* 1T-NbS2 (space group P-3m1), Ni on the Nb site, substitution level 1/9: r2SCAN+D3(BJ) cell length a 3.382 angstrom, unit-cell parameter c 5.786 angstrom, ⟨d⟩ from the doped site to its 6 NNs 2.299 angstrom, relative change in volume per atom -0.922 %
* ordered In0.25Ga0.75P0.5As0.5 (space group Pmm2), neutral As monovacancy (next to 4 Ga), 32-atom simulation cell: mTASK net spin magnetization integrated over the cell 1 μ_B, max. atomic spin moment m_s 0.176 μ_B
* Ni2 Pb3 Sn1 Zn1 (space group Cm): DFT (LDA) average DOS within approximately ±0.4 eV of the Fermi level 0.448 states/eV per atom
* Ba1 In1 O6 Te1 (11-20) (space group P312), d_slab = 10.9 Å: DFT (r2SCAN) average DOS within approximately ±0.2 eV of the Fermi level 1.159 states/eV per atom
* Co1 La1 Ni1 P2 (100) (space group I-4m2), d_slab = 7.6 Å: DFT (PBEsol) average DOS within approximately ±0.2 eV of the Fermi level 0.633 states/eV per atom, max. atomic spin moment m_s 0.000 μ_B
* Ag3 Al4 Zn4 (space group P-1): PET-OMAD-S (machine-learned potential) polycrystalline shear modulus in the Voigt-Reuss-Hill approximation 18.92 GPa, E_Hill 53.02 GPa, Hill-averaged Poisson ratio 0.401, longitudinal wave speed c_L in a polycrystal 4.116 km s⁻¹, isotropic aggregate V_S 1.673 km s⁻¹, Debye temperature Θ_D from the average sound velocity 226.3 K
* Ge2 Mg1 Sr1 Zn2 (space group P-3m1): DFT (PBEsol) elastic stiffness constant C33 59.17 GPa, elastic stiffness constant C44 31.52 GPa, Hill-averaged Poisson ratio 0.280, longitudinal wave speed c_L in a polycrystal 4.205 km s⁻¹, isotropic aggregate V_S 2.324 km s⁻¹, Debye temperature Θ_D from the average sound velocity 283.2 K
* Ir1 Pd1 Pt6 (space group P4/mmm), neutral Pd monovacancy, 32-atom simulation cell: GAM average DOS within approximately ±0.4 eV of the Fermi level 1.544 states/eV per atom
* Co1 Ni2 Si3 V3 (11-20) (space group P3m1), d_slab = 5.6 Å: DFT (PBEsol) work function Φ 4.6 eV
* Si2GeSn (space group Pmm2), neutral Sn-on-Si antisite (site 2 of 4), 32-atom cell: vdW-DF3-opt2 average DOS within approximately ±0.4 eV of the Fermi level 0.125 states/eV per atom
* Ti1 V3 (001) (space group Cmcm), d_slab = 10.5 Å: hybrid DFT (HSE06) average DOS within approximately ±0.2 eV of the Fermi level 0.939 states/eV per atom
* Ga1 Mg3 (11-20) (space group P-6m2), d_slab = 4.8 Å: DFT (r2SCAN) avg. NN distance r_NN 2.851 angstrom, height difference between the highest and lowest nuclei in the film 3.107 angstrom, shortest nearest-neighbor distance 2.757 angstrom
* LaSeF (space group P63/mmc): DFT (PBEsol) calculated energy gap 1.6 eV [expt.: band gap 2.81 eV (powder, diffuse reflectance)]
* Ru1 Ta1 Ti4 (space group C2/m), Zr on the Ti site (next to 1 Ru), substitution level 1/24: rev-vdW-DF2 (remark: doubtful: it includes the strain energy of another functional's geometry) substitutional energy 0.4 eV
* ordered W0.5Mo0.5Ge0.5Si1.5 (space group P4/mmm), neutral Si monovacancy (next to 1 Ge, 4 Mo, 4 Si and 1 W), 48-atom supercell, referenced to the pure elements: DFT (r2SCAN) E_f 2.7 eV
* CaBe2Ge2-type ThCo2P2, As on the P site (4-fold site), substitution level 1/12: r2SCAN+rVV10 average DOS within approximately ±0.4 eV of the Fermi level 0.352 states/eV per atom, spin polarization near E_F 5.52 %, net spin magnetization integrated over the cell 4.108 μ_B, max. atomic spin moment m_s 0.943 μ_B
* Hf3Pt4Si4 (space group C2/m), Sb substituting for Si (next to 3 Hf and 6 Pt), 1 in 12: DFT (LDA) average DOS within approximately ±0.4 eV of the Fermi level 0.350 states/eV per atom
* Cu4 Ge1 La2 P3 (space group P-4m2): DFT (r2SCAN) volume per atom 17 A^3/atom
* As1 Cl1 Sr2 (11-20) (space group R-3m), d_slab = 4.5 Å: DFT (LDA) surface energy per unit area 0.8 J/m²
* Ge2SnTe4 (space group C2/m), (110) surface, 11.6 Å film: r2SCAN+SOC (remark: doubtful: it includes the strain energy of another functional's geometry) surface energy per unit area 0.2 J/m²
* Fe3 Ni4 Pt1 (space group I4/mmm), neutral Fe monovacancy (next to 2 Fe, 8 Ni and 2 Pt), 32-atom supercell, referenced to the pure elements: r2SCAN+rVV10 E_f 1.8 eV
* B1 Ba1 Ir2 P1 (space group I4mm), neutral P monovacancy, 25-atom supercell, referenced to the pure elements: DFT (r2SCAN) E_f 3.0 eV
* A15 Ta3Sn, Co on the Sn site, doped with 25% cobalt: optB88-vdW average DOS within approximately ±0.4 eV of the Fermi level 1.215 states/eV per atom
* hexagonal ZrO: DFT (LDA) average DOS within approximately ±0.4 eV of the Fermi level 0.116 states/eV per atom